compound	symmetry	system	theory	remark	mean atomic volume [Å³ per atom]	measured
alpha-GeSe	Pnma	-1% biaxial strain in the (001) plane	r²SCAN+rVV10	-	23.5	unstrained GeSe (Pnma): volume = 22.57 Å³/atom (diffraction)
cubic Al₂CNSc₆	Fm-3m, cubic	[111] axis strained uniaxially by -1.2%	PET-OMAD-S (machine-learned potential)	-	17.2	-
tetragonal Hf₂RhZr	P4/mmm, tetragonal	[110] axis strained uniaxially by -0.8%	rVV10	-	20.2	-
paramontroseite vanadium dioxide	-	(001) in-plane biaxial strain of -2%	HISS	-	10.4	unstrained VO2 (Pnma): volume = 11.21 Å³/atom (diffraction)
monoclinic Al₅Co₂Ru₃	P2/m, monoclinic	-	DFT-PBEsol	-	12.5	-
rhombohedral AgClO₂Sr₂	R-3m, rhombohedral	-	DFT-r2SCAN	-	22.3	-
rhombohedral F₆SrV	R-3m, rhombohedral	(11-20) in-plane biaxial strain of -1%	SevenNet-l3i5+D3(BJ) (machine-learned potential)	-	13.0	-
orthorhombic F₇KY₂	Cmmm, orthorhombic	-	DFT (LDA)	-	15.9	-
orthorhombic GeSi₅	Imm2, orthorhombic	[001] axis strained uniaxially by +2%	DFT-r2SCAN	-	20.7	-
Zn3Cd2In2S8	F222	-1.2% biaxial strain in the (001) plane	r²SCAN+SOC	-	22.9	-
rhombohedral Ge₄SSe₄Sn	R3m, rhombohedral	-	DFT (LDA)	doubtful: it relaxed to a cell whose proportions differ from the given one's by over 8%	21.8	-
trigonal F₆LiRu	P312, trigonal	(11-20) in-plane biaxial strain of +3%	vdW-DF-C09	-	12.2	-
rhombohedral BaFNSr	R3m, rhombohedral	-	PET-MAD-S 1.6 (machine-learned potential)	-	20.8	-
BaSr2NiSi2O8	P-3m1	-	DFT-PBEsol	-	12.8	-
tetragonal manganese sulfide	I-4m2, tetragonal	-	DFT-HSE06	-	22.2	MnS (F-43m): volume = 21.95 Å³/atom (diffraction)
triclinic Br₃ClCsCu₂Tl	P1, triclinic	-	PET-MAD-S 1.6+D3(BJ) (machine-learned potential)	-	32.2	-
orthorhombic AlRuW₂	Cmmm, orthorhombic	-	SOGGA11	-	15.2	-
YCrF6	R-3	-	DFT-PBEsol	doubtful: two programs disagree under PBEsol	16.7	-
monoclinic AlGaSSe₂	Cc, monoclinic	(001) in-plane biaxial strain of -3%	DFT-PBEsol	-	22.3	-
C40 chromium disilicide	P6₂22, hexagonal	(0001) in-plane biaxial strain of -0.5%	DFT (LDA)	-	11.3	unstrained CrSi2 (P6422): volume = 12.02 Å³/atom (diffraction)
Hf2SnS4Se2	Cm	-	PET-OMAD-S+D3(BJ) (machine-learned potential)	-	21.5	-
rhombohedral NiO₂Pd	R-3m, rhombohedral	-	DFT-PBEsol	-	10.4	-
Al3BNP3	Cm	-	DFT-HSE06	-	15.5	-
tetragonal tantalum tetratelluride	P4/mcc, tetragonal	-	PET-OMat-S (machine-learned potential)	-	30.0	TaTe4 (P4cc): volume = 28.89 Å³/atom (diffraction)